Compound, Space group, System, measured, Functional, Theoretical band gap [eV]
4H-ZnS, -, -, band gap 3.85 eV (4H), PBEsol, 2.12
SnGe4Te5, Cm, -, -, PBE, 0.29
Fe1 Rh1, -, "(110)-oriented slab, ≈8 Å thick, Fe → Ti substitution at the outermost Fe sites", -, PBE, 0.00
ZrNF, P21/c, "(001) surface, 7.9 Å film", -, HSE06@PBE, 2.39
rhombohedral GeTe, -, -, optical gap 0.5 eV, HSE06@PBE, 0.83
1T-HfS2, -, -, band gap 1.7 eV, revPBE, 0.92
Se1 Zn1, -, -, band gap 2.7 eV (p-type), B3PW91, 2.43
In2SeS, P3m1, "sheet, 4 layers", -, HSE06@PBE, 1.30